Calculated properties

| formula | space group | system | functional | result | lab value |
|---|---|---|---|---|---|
| ordered Sc<sub>0.5</sub>Al<sub>0.5</sub>N | #12 | - | PBEsol | lattice constant a 10.03 Å; unit-cell parameter b 3.024 Å; c-axis length 5.266 Å | - |
| cubic BaSnO<sub>3</sub> | - | - | PBEsol | lattice constant a 4.122 Å | a = 4.115 Å (cubic perovskite) |
| NaCl-type LaSe | - | - | LDA | lattice constant a 5.981 Å; density 6.762 g/cm^3; mean nearest-neighbor separation 2.991 Å; average bond length from La to its 6 closest atoms 2.991 Å | a = 6.067 Å (NaCl type (B1), powder, synchrotron x-ray diffraction) |
| CaPd<sub>2</sub>As<sub>2</sub> | - | thin film exposing the (100) face, about 9 Å thick (on the ordered crystal's own axes) | PBEsol | lattice constant a 4.288 Å; unit-cell parameter b 10.13 Å; mean nearest-neighbor separation 2.567 Å; thickness t measured between outermost atomic centres 6.912 Å | - |
| Sc2InAl2N5 | R-3m | Cd substituting for Al, 1 in 8 | PBE | lattice constant a 3.133 Å; c-axis length 38.32 Å; average of the 6 shortest interatomic distances from the doping site 2.283 Å; relative change in volume per atom 2.455 % | - |
| YAl<sub>3</sub>O<sub>6</sub> | #146 | - | PBEsol | lattice constant a 5.035 Å; c-axis length 13.21 Å | - |
| SnSi<sub>5</sub>Ge<sub>6</sub> | #25 | P replacing Ge (site 4 of 4), 1 in 12 | PBEsol | lattice constant a 3.952 Å; unit-cell parameter b 12.09 Å; c-axis length 5.539 Å; average of the 4 shortest interatomic distances from the doping site 2.448 Å; relative change in volume per atom -0.909 % | - |
| PtPd<sub>3</sub>Ge<sub>2</sub>Si<sub>2</sub> | #6 | - | LDA | lattice constant a 5.586 Å; unit-cell parameter b 3.554 Å; c-axis length 6.060 Å; interaxial angle β in the conventional cell 90.21 ° | - |
| ordered Sc<sub>0.5</sub>In<sub>0.5</sub>N | #156 | O replacing N (next to 3 In and 1 Sc), under +3.6% of biaxial strain in the (0001) plane, 1 in 18 | PBE | lattice constant a 3.694 Å; average of the 4 shortest interatomic distances from the doping site 2.232 Å; relative change in volume per atom 0.768 % | - |
| ordered TiGe<sub>0.5</sub>Si<sub>1.5</sub> | #21 | - | r2SCAN | lattice constant a 4.840 Å; unit-cell parameter b 8.591 Å; c-axis length 8.340 Å | - |
| L10 FePd | P4/mmm | - | PBE | lattice constant a 2.709 Å; c-axis length 3.770 Å; density 9.740 g/cm^3; mean nearest-neighbor separation 2.687 Å; minimum nearest-neighbour distance 2.687 Å | a = 2.73, c = 3.73 Å (L1_0, small primitive tetragonal cell) |
| TiZrCN | #160 | Ge replacing C (next to 3 Ti and 3 Zr), 1 in 8 | r2SCAN | lattice constant a 3.218 Å; c-axis length 31.28 Å; average of the 6 shortest interatomic distances from the doping site 2.436 Å; relative change in volume per atom 3.668 % | - |
| ordered In<sub>0.5</sub>Ga<sub>0.5</sub>S<sub>0.5</sub>Se<sub>0.5</sub> | - | 2D sheet | r2SCAN | lattice constant a 3.821 Å; thickness t measured between outermost atomic centres 4.965 Å | - |
| NbW<sub>2</sub>MoS<sub>8</sub> | #187 | As replacing S (site 1 of 4), 1 in 24 | PBE+D3(BJ) | lattice constant a 3.195 Å; c-axis length 23.95 Å; average of the 3 shortest interatomic distances from the doping site 2.552 Å; relative change in volume per atom 0.046 % | - |
| GeSiCSn | #156 | Sb replacing Sn, 1 in 9 | PBEsol | lattice constant a 3.721 Å; c-axis length 6.160 Å; average of the 3 shortest interatomic distances from the doping site 2.278 Å; relative change in volume per atom 0.663 % | - |
| BP | #160 | O replacing P, 1 in 25 | r2SCAN+rVV10 | lattice constant a 3.175 Å; c-axis length 11.14 Å; average of the 3 shortest interatomic distances from the doping site 1.562 Å; relative change in volume per atom -2.769 % | - |
| Hf<sub>5</sub>C<sub>2</sub>N<sub>3</sub> | #12 | - | PBEsol | lattice constant a 5.575 Å; unit-cell parameter b 3.219 Å; c-axis length 13.24 Å | - |
| ordered In<sub>0.25</sub>Ga<sub>0.25</sub>Al<sub>0.5</sub>P | #8 | - | PBE | lattice constant a 13.18 Å; unit-cell parameter b 3.967 Å; c-axis length 6.877 Å; density 3.400 g/cm^3; mean nearest-neighbor separation 2.397 Å; interaxial angle β in the conventional cell 100.0 ° | - |
| CaCdO<sub>2</sub> | #123 | Ga replacing Cd, under +3.6% of biaxial strain in the (001) plane, 1 in 8 | PBE | lattice constant a 3.521 Å; c-axis length 4.641 Å; average of the 6 shortest interatomic distances from the doping site 2.138 Å; relative change in volume per atom -0.566 % | - |
| Ti<sub>5</sub>RuAl<sub>10</sub> | #99 | Hf replacing Ti (site 3 of 5), 10% Hf | r2SCAN | lattice constant a 3.910 Å; c-axis length 16.33 Å; average of the 12 shortest interatomic distances from the doping site 2.850 Å; relative change in volume per atom 1.018 % | - |
| δ-WN | - | Sb replacing W, 5.56% Sb | PBEsol | lattice constant a 2.856 Å; c-axis length 2.950 Å; average of the 6 shortest interatomic distances from the doping site 2.383 Å; relative change in volume per atom 3.137 % | - |
| Ti<sub>2</sub>CuAl | #65 | Zr replacing Ti, 12.5% Zr | PBEsol | lattice constant a 5.355 Å; unit-cell parameter b 7.793 Å; c-axis length 2.895 Å; average of the 12 shortest interatomic distances from the doping site 2.822 Å; relative change in volume per atom 2.656 % | - |
| Ga<sub>3</sub>P<sub>2</sub>As | #115 | - | PBEsol | lattice constant a 3.897 Å; c-axis length 16.52 Å | - |
| NbWSe<sub>3</sub>Te | #6 | As replacing Te (next to 3 W), 1 in 4 | PBE+D3(BJ) | lattice constant a 5.876 Å; unit-cell parameter b 3.354 Å; c-axis length 12.91 Å; average of the 3 shortest interatomic distances from the doping site 2.565 Å; relative change in volume per atom -1.920 % | - |
| InSb | - | - | PBEsol | lattice constant a 6.513 Å; density 5.689 g/cm^3; mean nearest-neighbor separation 2.820 Å; minimum nearest-neighbour distance 2.820 Å | a = 6.479 Å (zincblende), density = 5.78 g/cm³ (300 K) |
| TiNiSi<sub>4</sub> | #166 | Ge replacing Si (7-fold site), 1 in 16 | PBEsol | lattice constant a 3.650 Å; c-axis length 22.70 Å; average of the 7 shortest interatomic distances from the doping site 2.518 Å; relative change in volume per atom 0.626 % | - |
| Hf<sub>2</sub>WTiC<sub>4</sub> | #12 | - | PBE | lattice constant a 10.55 Å; unit-cell parameter b 3.176 Å; c-axis length 5.499 Å; density 11.65 g/cm^3; mean nearest-neighbor separation 2.218 Å; interaxial angle β in the conventional cell 100.2 ° | - |
| PbAl<sub>2</sub>HfO<sub>6</sub> | #164 | - | PBE | lattice constant a 3.491 Å; c-axis length 11.84 Å; density 7.119 g/cm^3; mean nearest-neighbor separation 1.946 Å; minimum nearest-neighbour distance 1.712 Å | - |
| ordered Sn<sub>0.5</sub>Ge<sub>0.5</sub> | #156 | - | r2SCAN | lattice constant a 4.325 Å; c-axis length 14.27 Å | - |
| Ta<sub>2</sub>W<sub>2</sub>CN<sub>3</sub> | #44 | - | r2SCAN | lattice constant a 2.932 Å; unit-cell parameter b 11.44 Å; c-axis length 5.057 Å; density 15.34 g/cm^3; mean nearest-neighbor separation 2.196 Å; minimum nearest-neighbour distance 2.182 Å | - |
| NdBi<sub>2</sub>O<sub>4</sub>Br | #123 | Pb replacing Bi, 1 in 8 | PBEsol | lattice constant a 3.910 Å; c-axis length 9.134 Å; average of the 4 shortest interatomic distances from the doping site 2.405 Å; relative change in volume per atom 0.091 % | - |
| PbSnS<sub>2</sub> | #166 | - | PBE | lattice constant a 4.192 Å; c-axis length 20.53 Å; density 6.216 g/cm^3; mean nearest-neighbor separation 2.948 Å; minimum nearest-neighbour distance 2.932 Å | PbSnS2 (teallite, GeS type, Pnma): density = 6.501 g/cm³ (298 K, X-ray diffraction) |